Simulation summary

Crystal  Space group  Case  Theory  Remark  Result  measured
Zn2OS  I-42d  (110) surface, 5.2 Å film  r2SCAN  -  ionization potential 6.2 eV  -
Mo4TaW3(010)  Immm  11.2 Å film  HSE06  doubtful: it includes the strain energy of another functional's geometry  surface energy 3.4 J/m²  -
Cs3KLi2Sb2  Pm  -  PBEsol  -  formation energy -0.5 eV per atom  -
ZrCo4Ge6  I-42m  -  PET-OMat-S (machine-learned potential)  -  volume 15 Å³ per atom  -
RbCdInCl6  P312  neutral Cl vacancy, 27-atom cell  DD-RSH-CAM  -  calculated widest gap near the Fermi level 3.161 eV; calculated gap between filled and empty levels 3.125 eV; net spin moment of the cell 1 μB; largest spin moment on one atom 0.442 μB  -
AgBiIn  F-43m  -  PBEsol  -  volume 26 Å³ per atom  -
SrHfB2C2  P-3m1  (11-20) surface, 8.9 Å film  PBEsol  -  calculated band gap 0.0 eV  -
BaMg2P2O8  P-3  -  PBEsol  -  shear modulus (Hill average) 23.90 GPa; Young's modulus (Hill average) 64.58 GPa; elastic constant C11 110.5 GPa; elastic constant C12 57.59 GPa; elastic constant C13 53.53 GPa  -
Sc3Ti2TaN6  C2/m  -  PBEsol  -  density of states within about 0.4 eV of the Fermi level 0.320 states/eV per atom  -
AlCu3La2Pd3  P1  -  r2SCAN  -  formation energy -0.5 eV per atom  -
FeGeRuTi(110)  F-43m  6.2 Å film  PBEsol  doubtful  work function 4.5 eV  -
F2OSb2Sr2Zr2(100)  I4/mmm  8.6 Å film  SOGGA  -  calculated band gap 0.0 eV  -
ordered AlIn1.5Ga0.5NAs2  Cm  -  PBEsol  -  density of states within about 0.4 eV of the Fermi level 0.228 states/eV per atom  -
PbSSe2Sn2  I4/mmm  neutral S vacancy defect (VS), 30-atom cell  HSE06  -  calculated widest gap near the Fermi level 0.284 eV; calculated gap between filled and empty levels 0.284 eV  -
ordered InTe0.375Se0.375S0.25  -  freestanding sheet  r2SCAN  -  formation energy -0.6 eV per atom  -
Co2Fe4MnNi  I4/mmm  neutral Ni vacancy defect (VNi), 32-atom cell  PBEsol+DMFT  -  largest lasting moment of a d shell in the paramagnet 2.849 μB; largest instantaneous moment of a d shell 3.231 μB  -
RuW3Ni2Cu2Al8  Fmmm  -  r2SCAN  doubtful: the cell and its end members may not have kept one structure  energy of mixing from Ru2NiCuAl4 and W2NiCuAl4 in the Pmmm structure 56.91 meV/atom  -
NbIr4Al5  P4/mmm  (110) surface, 8.4 Å film  r2SCAN  -  calculated band gap 0.0 eV  -
AuBiNi  F-43m  Zn substitutional on Ni (ZnNi), 1 in 8  BLYP  doubtful: it includes the strain energy of another functional's geometry  substitution energy -0.4 eV  -
K3TeH  Pm-3m  S substituting for Te, 1 in 8  r2SCAN+D4  -  substitution energy 0.3 eV  -
AsAuTe(010)  Cm  4.0 Å film  r2SCAN  -  work function 4.0 eV  -
V2Mn3CoSi2  R3m  (11-20) surface, 7.9 Å film  PET-OMat-S (machine-learned potential)  -  surface energy 2.5 J/m²  -
UAsS  P4/nmm  -  TM  -  calculated band gap 0.0 eV  band gap = 0 eV (a metal, no gap)
AlIn6P5Sb2  P1  neutral P self-interstitial (P_i), 28-atom cell  MS0  -  calculated gap between filled and empty levels 0.000 eV  -
Tl2Pb2Se3  C2/m  (110) surface, 12.4 Å film  PBEsol  -  electron affinity 3.8 eV  -
CoMn2Ni8Pt  P2/m  -  HSE06  -  formation energy -0.2 eV per atom  -
GaIr2Nb2Sb  I-42d  -  LDA  -  calculated band gap 0.3 eV  -
PdCu5Zn6  Cmmm  -  HSE06  -  calculated band gap 0.0 eV  -
BiCaClS2(100)  C2/m  19.7 Å film  MACE-MPA-0 (machine-learned potential)  -  surface energy 0.3 J/m²  -
AgCsF6Zr  P312  neutral F self-interstitial (F_i), 27-atom cell  HSE06  -  calculated widest gap near the Fermi level 3.343 eV; calculated gap between filled and empty levels 2.357 eV; net spin moment of the cell 1 μB; largest spin moment on one atom 0.632 μB  -
Cr4MnS8Zn  F-43m  neutral S vacancy defect (VS) (next to 3 Cr and 1 Zn), 28-atom cell  r2SCAN  -  mean outward shift of the defect site's first shell of neighbours -0.032 Å; largest shift of a host atom 0.230 Å  -
Bi3Pd12Zr  P4/mmm  -  r2SCAN  doubtful: the average over energy may be far from the value at the Fermi level itself, and can even change the other way  density of states within about 0.4 eV of the Fermi level 0.499 states/eV per atom  -